Simulation summary

With HSE12s+SOC, we obtain for orthorhombic SiCl2F3At (Cmce) (P = 0.5 GPa) a calculated energy band gap of 3.1 eV.
With HSE06, we obtain for monoclinic FeCSi (C2/m) (AFM, alternating (010) planes) a calculated energy band gap of 0.0 eV.
Calculations on rhombohedral Ni (R-3m) with PET-OMat-S (machine-learned potential) yield a bulk modulus K of 205 GPa. Experiment gives Ni (phase not stated) a bulk modulus of 183.6 GPa (single crystal, 300 K, cubic, derived from single-crystal elastic constants).
With WC, we obtain for FePb4 (P4/mcc) (remark: doubtful) a DOS within ~0.4 eV of EF of 0.703 states/eV per atom.
Calculations on B1 InP (under uniaxial strain of +2.4% in the [110] direction) with r²SCAN+D3(BJ) yield an atomic volume of 21 Å³ per atom. As measured, unstrained InP (F-43m) has a volume of 25.03 Å³/atom (diffraction).
Calculations on monoclinic ordered TiSi0.5Ge0.5 (C2/m) (-1% (100) biaxial strain) with PET-OMat-S (machine-learned potential) yield a strain-induced change in total energy of 1.210 meV/atom and a mean in-plane normal stress in the tension-positive convention of -1.325 GPa.
With PBEsol, we obtain for MgMn2GeO6 (R3) a total magnetic moment per atom of 0.2 μB per atom.
With PET-OMat-S (machine-learned potential), we obtain for orthorhombic ordered Zn0.75Hg0.25Se0.5Te0.5 (Amm2) a bulk modulus K of 45 GPa.
With CAM-B3LYP, we obtain for monoclinic Sr3MoO6 (C2/m) (P = 20 GPa) an optical absorption threshold at 10 per micron of 7.431 eV, a spectral reflectance at 589 nm of 9.749 %, a refractive index at 589 nm of 1.908, an absorption index k at 589 nm of 0.000, a refractive index at 193 nm of 2.231 and an absorption index k at 193 nm of 0.000.
With optB86b-vdW, we obtain for NiPtSi2 (Pmn21) a DOS within ~0.2 eV of EF of 0.264 states/eV per atom.
Calculations on tetragonal Na2AgBiS4 (P-42c) (ordering with P-4 symmetry, 67% of pairs unlike) with r2SCAN yield a relative energy vs. I-4 ordering of 31.49 meV/atom.
Calculations on hexagonal NbMoCo6 (P-6m2) with LAK yield a DOS within ~0.2 eV of EF of 0.885 states/eV per atom.
Calculations on ZrNbSi (P-62m) with PBEsol yield a DOS within ~0.2 eV of EF of 1.003 states/eV per atom.
With SG4, we obtain for trigonal Ga3Al5N7P (P3m1) an atomic volume of 12 Å³ per atom.
With evGW0@r²SCAN, we obtain for coesite (SiO2) (C2/c) a calculated lowest direct bandgap of 9.441 eV and a median of the optical transition energies of 17.34 eV. Experimentally, SiO2 (P42/mnm) has an optical gap of 8.75 eV (single crystal, 290 K, optical absorption threshold).
Calculations on trigonal TiCo2IrSi5 (P3m1) with r2SCAN yield a DOS within ~0.2 eV of EF of 0.484 states/eV per atom.
With EV93, we obtain for orthorhombic PbZrO3 (Amm2) ([100], [010] shear strain component = +4.5%) a harmonic mean of the directional hole effective masses of 0.653 m0.
With MACE-MPA-0 (machine-learned potential), we obtain for Cd2Zn2SeTe3 (P-4m2) an elastic tensor component C44 of 21.85 GPa, a ν_VRH of 0.331, a longitudinal acoustic velocity (polycrystalline average) of 3.433 km/s, a polycrystalline shear wave velocity of 1.726 km/s and an elastic Debye temperature θD of 182.5 K.
With MACE-MPA-0+D3(BJ) (machine-learned potential), we obtain for orthorhombic SiSe2 (Ibam) (+3% (001) biaxial strain) an atomic volume of 30 Å³ per atom. Experimentally, unstrained SiSe2 (Ibam) has a volume of 28.25 Å³/atom (diffraction).
With rVV10, we obtain for TiIr (Pmma) (remark: doubtful) an absorption index k at 589 nm of 3.510.
Calculations on orthorhombic TiNb6Ga (Amm2) with WC (remark: doubtful: it includes the strain energy of another functional's geometry) yield a ΔEf of -0.1 eV per atom.
With r2SCAN, we obtain for orthorhombic NiPdGe2O8 (Imm2) (remark: doubtful: the average over energy may be far from the value at the Fermi level itself, and can even change the other way) a DOS within ~0.4 eV of EF of 0.212 states/eV per atom.
Calculations on Ni2Al3 (I4/mmm) (+1.2% uniaxial strain along [100]) with r2SCAN yield an atomic volume of 12 Å³ per atom.
With MEAM (force field), we obtain for VPd3 (Pm-3m) (-1% biaxial strain in the (001) plane) a strain-induced change in total energy of 1.763 meV/atom and a mean in-plane normal stress in the tension-positive convention of -2.001 GPa.